Task: estimate the r2SCAN+U result for a random alloy of Mg(VₓCr₁₋ₓ)₂O₄ (x = 0.25) (Fd3̄m).
Answer: cell volume per atom 10 Å³/atom

Task: estimate the r2SCAN+rVV10 result for a random alloy of (BiₓAs₁₋ₓ)₂S₃ (x = 0.75) (Pnma).
Answer: cell volume per atom 25 Å³/atom

Q: What does r2SCAN+U give for a random alloy of Sr0.25Ca0.75V3O7 (Pnma)?
A: The cell volume per atom is 13 Å³/atom.

Q: What does r2SCAN+rVV10 give for Hg₃Bi₄Sb₂ (P1̄)?
A: The cell volume per atom is 31 Å³/atom.

Q: What does r2SCAN+rVV10 give for SrCaN (R3m)?
A: The cell volume per atom is 26 Å³/atom.

Q: What does r2SCAN+rVV10 give for a random alloy of CdSnₓSi₁₋ₓP₂ (x = 0.233) (I4̄2d)?
A: The cell volume per atom is 22 Å³/atom.

Q: What does r2SCAN+U give for Zn₂MnTa₂O₈ (C2/c)?
A: The cell volume per atom is 12 Å³/atom.
As measured, Zn2MnTa2O8 (C2/c) has a volume of 11.48 Å³/atom (diffraction).

Task: estimate the r2SCAN+rVV10 result for a random alloy of SnₓMn₁₋ₓS (x = 0.875) (Pnma).
Answer: cell volume per atom 24 Å³/atom

Task: estimate the r2SCAN meta-GGA result for Zr3N4 (Pnma).
Answer: cell volume per atom 12 Å³/atom
Experimentally, Zr3N4 (I-43d) has a volume of 10.94 Å³/atom (diffraction).

Q: What does r2SCAN meta-GGA give for Cu₂InAlS₄ (I4̄2m)?
A: The cell volume per atom is 20 Å³/atom.

Task: estimate the r2SCAN meta-GGA result for Sc₂HfAl (P4/mmm).
Answer: cell volume per atom 21 Å³/atom

Task: estimate the r2SCAN meta-GGA result for a random alloy of (NbₓBi₁₋ₓ)₂O₅ (x = 0.875) (C2/c).
Answer: cell volume per atom 12 Å³/atom

Task: estimate the r2SCAN meta-GGA result for LaCo₄Zn (P6̄m2).
Answer: cell volume per atom 15 Å³/atom

Task: estimate the r2SCAN meta-GGA result for a random alloy of (InₓGd₁₋ₓ)₂O₃ (x = 0.75) (Ia3̄).
Answer: cell volume per atom 14 Å³/atom

Task: estimate the r2SCAN meta-GGA result for FeSnRuO₆ (P4₂nm).
Answer: cell volume per atom 11 Å³/atom

Q: What does r2SCAN meta-GGA give for a random alloy of Cd0.5Zn0.5GeP2 (I-42d)?
A: The cell volume per atom is 21 Å³/atom.

Q: What does r2SCAN+rVV10 give for a random alloy of ZnTe₁₋ₓSeₓ (x = 0.622) (F4̄3m)?
A: The cell volume per atom is 24 Å³/atom.

Task: estimate the r2SCAN meta-GGA result for a random alloy of SrₓAg₁₋ₓO (x = 0.933) (Fm3̄m).
Answer: cell volume per atom 17 Å³/atom

Q: What does r2SCAN+rVV10 give for GaCl (C2/m)?
A: The cell volume per atom is 27 Å³/atom.

Q: What does r2SCAN+U give for a random alloy of Sr₂V₀.₁₂₅Ti₀.₈₇₅O₄ (I4/mmm)?
A: The cell volume per atom is 14 Å³/atom.

Task: estimate the r2SCAN+rVV10 result for a random alloy of Ca₄Bi₁.₄₆₇P₀.₅₃₃O (I4/mmm).
Answer: cell volume per atom 25 Å³/atom

Task: estimate the r2SCAN meta-GGA result for a random alloy of VₓTi₁₋ₓB₂ (x = 0.5) (P6/mmm).
Answer: cell volume per atom 8 Å³/atom

Task: estimate the r2SCAN meta-GGA result for a random alloy of ZrGeₓSi₁₋ₓO₄ (x = 0.5) (I4₁/a).
Answer: cell volume per atom 10 Å³/atom

Q: What does r2SCAN+U give for a random alloy of Sr₂V₀.₇₅Ti₀.₂₅O₄ (I4/mmm)?
A: The cell volume per atom is 13 Å³/atom.